When wurtzite ZnTe (space group No. 186) (+2% [11-20] uniaxial strain, lateral dimensions fixed) is calculated with GLLB-SC, the conduction-band effective mass is 0.09 m0. In the lab, unstrained ZnTe (F-43m) shows an electron mass of 0.13 m_e.
When C6H10INO2 (space group No. 2) is calculated with rVV10 (remark: doubtful: the cell isn't fully relaxed), the conduction-band effective mass is 3.50 m0.
When La2SiO5 (space group No. 15) (+3% (001) biaxial strain) is calculated with r2SCAN+SOC, the conduction-band effective mass is 0.77 m0.
When FeCsF6 (space group No. 148) is calculated with HSE06, the conduction-band effective mass is 2.58 m0.
We ran LDA on CCl3F3Sn (space group No. 12) (remark: doubtful) and found that its conduction-band effective mass is 2.42 m0.
We ran GLLB-SC on PbSrH2O2ClBr (space group No. 156) (uniaxial strain ∥ [11-20]: +0.8%) and found that its conduction-band effective mass is 0.61 m0.
When HgBr3 (space group No. 5) is calculated with LDA, the conduction-band effective mass is 0.48 m0.
When Tl3K3H4F2 (space group No. 5) (in the Cs3K3H4F2 lattice) is calculated with LDA, the conduction-band effective mass is 0.61 m0.
We ran LMBJ on GaY3O6 (space group No. 36) and found that its conduction-band effective mass is 0.65 m0.
When NbHf2YO8 (space group No. 119) is calculated with AM05 (remark: doubtful: the result may have an error that comes from the set-up or the analysis), the conduction-band effective mass is 0.92 m0.
When MgCd2Te3 (space group Cc) (+1% uniaxial strain along [010]) is calculated with LDA, the conduction-band effective mass is 0.09 m0.
We ran r2SCAN on MnInAgTe2 (space group No. 119) (remark: doubtful) and found that its conduction-band effective mass is 0.36 m0.
When TiCs2F2Br2Cl2 (space group No. 69) is calculated with r2SCAN (remark: doubtful), the conduction-band effective mass is 2.66 m0.
We ran HSE06+D3 on C10H4Cl2N2S (space group No. 2) and found that its conduction-band effective mass is 2.92 m0.
When C10H10O2S2 (space group C2/c) (+1.5% biaxial strain in the (010) plane, other dimensions held) is calculated with HSE06+D3, the conduction-band effective mass is 2.56 m0.
When CdLi2GeSe2Te2 (space group No. 42) is calculated with r2SCAN, the conduction-band effective mass is 0.27 m0.